r2SCAN predicts that Cs2Pt3AgTl4 (space group P6/mmm) has a formation enthalpy of -0.2 eV per atom.
r2SCAN predicts that Rh2InSi (space group Pmmn, orthorhombic) has a magnetic moment of 0.0 Bohr magnetons per atom.
r2SCAN+rVV10 gives strontium zirconate (space group Pnma, orthorhombic) a formation enthalpy of -3.5 eV per atom. In experiments on it, the formation enthalpy is -1767.3 kJ/mol (298 K).
PBE gives cerium nitride (space group Fm-3m, cubic) (without spin polarization) a ρ of 7.95 g/cc, a cohesion energy of 6.29 eV per atom and a N(EF) of 1.43 per eV per atom. Experimentally, CeN (Fm-3m) has a density of 7.89 g/cm³ and a cohesive energy of 293 kcal/mol, or 6.35 eV per atom (six-coordinate structure).
r2SCAN predicts that Zr2As3Se (space group P4/nmm, tetragonal) has a magnetic moment of 0.0 Bohr magnetons per atom.
RPBE predicts that the (001) surface of LaRu2BeGa2 (space group P4/mmm) has a ΔE_ads of undissociated N2 at the RPBE level of -0.19 eV.
Our DFT code (PBEsol) gives Al2O3: α-Al2O3 with 4 N added and 2 O removed, in charge state −2, structure 94265b an energy difference ΔE with respect to the starting configuration of -2.48 eV.
B3LYP-D3(BJ) predicts that HF with O=C(O)C(F)(F)C(F)(F)F as an additive (temperature 225 °C, pressure 1000 Pa) (remark: the pressure is the additive's, beside 1,000 Pa of HF) has a helper-assisted transition-state energy on nitride of -0.48 eV and an energy of the additive-mediated transition state on the oxide surface of 0.25 eV.
r2SCAN+rVV10 predicts that the (101) surface of CaLa4N4H (space group I4/m) has a γ_surf of 1.0 J/m^2.
HSE06 predicts that Cs2Cd2O3 (space group C2/m, monoclinic) has a theoretical electronic band gap of 2.2 eV.
r2SCAN predicts that ZrNi (space group Pm-3m, cubic) (without spin polarization) has a formation enthalpy of -0.3 eV per atom. As measured, ZrNi (Cmcm) has a formation enthalpy of -101 kJ/mol (give or take 0.016, by direct synthesis calorimetry).
Our DFT code (PBE) gives MgO/NiO/MgO/Au(100) at −2% strain a work function Φ of 3.49 eV, an energy of ordering of 194 meV and a work of separation W_sep of 0.476 J/m^2.
r2SCAN gives ScFe2Si2 (space group I4/mmm, tetragonal) a magnetic moment of 1.0 Bohr magnetons per atom.
r2SCAN gives K7LiSc8Cl16F16 (space group Fmm2, orthorhombic) a ρ of 2.38 g/cc, a decomposition energy (negative if stable) of 13 meV/atom and a cohesion energy of 4.74 eV per atom.
r2SCAN+U gives LaNiF7 (space group P21, monoclinic) a magnetic moment of 0.0 Bohr magnetons per atom.
HSE06 gives Ca2CuCd2P3 (space group P63/mmc) a theoretical electronic band gap of 1.2 eV.
r2SCAN+rVV10 predicts that Y2GeCl2 (space group R-3m, rhombohedral) has a formation enthalpy of -2.0 eV per atom.
r2SCAN+rVV10 gives sodium yttrium bromide (space group C2/m, monoclinic) a formation enthalpy of -1.9 eV per atom.
optB86b-vdW gives a (023)-oriented surface of bismuth triiodide (space group Cmcm, orthorhombic) a γ_surf of 0.2 J/m^2.
r2SCAN predicts that CuBe3Al2 (space group R-3m, rhombohedral) has a ρ of 3.70 g/cc, a decomposition energy (negative if stable) of 39 meV/atom, a cohesion energy of 3.81 eV per atom and a N(EF) of 0.22 per eV per atom.
PBE predicts that AcIr2P (space group P6222, hexagonal) has a formation enthalpy of -0.9 eV per atom.
r2SCAN predicts that RhIrO3 (space group P21/c, monoclinic) has a bulk modulus of 270 GPa.
Our DFT code (PBEsol) gives Si: silicon with 5 H added, structure 84d7ce an energy difference ΔE with respect to the starting configuration of -0.92 eV.
r2SCAN predicts that Ba5Pd3H2 (space group C2/m, monoclinic) has a volume of 31 Å³ per atom.
r2SCAN predicts that dolomite-type barium titanium borate has a ρ of 4.18 g/cc, a decomposition energy (negative if stable) of -15 meV/atom and a cohesion energy of 6.64 eV per atom.
r2SCAN+rVV10 gives boron monoselenide (space group R-3m, rhombohedral) a formation enthalpy of -0.2 eV per atom.
VASP (PBEsol with hybrid band edges) gives CuBr doped to 10^16 cm⁻³ with sodium and grown at 190 °C in 10^0 bar of hydrogen with the anion chemical potential a fraction 0.7 of the way from the anion-poor to the anion-rich limit (remark: hydrogen from H2 or its compound with the anion, whichever gives it the lower chemical potential) a log10 of the hole concentration in cm⁻³ of 15.11, an acceptor ionization energy of 0.238 eV, a log10 of the number of compensating elementary charges per cm³ of 19.24, a base-10 logarithm of the equilibrium solubility in cm⁻³ of 17.75 and a supersaturation of the dopant of -0.161 eV.
r2SCAN+D4 gives UWO6 (space group R-3, rhombohedral) a volume of 14 Å³ per atom.
RPBE with the computational hydrogen electrode predicts that +1.5% strained Pt/Rh/Pd(111) has a η_ORR of 0.584 V.
r2SCAN gives Zr2Tl2C (space group P-3m1, trigonal) a magnetic moment of 0.0 Bohr magnetons per atom.
r2SCAN+rVV10 predicts that HgHf2CS2 (space group R-3m, rhombohedral) has a magnetic moment of 0.0 Bohr magnetons per atom.
r2SCAN gives NaNbN2 (space group I-42d, tetragonal) a magnetic moment of 0.0 Bohr magnetons per atom.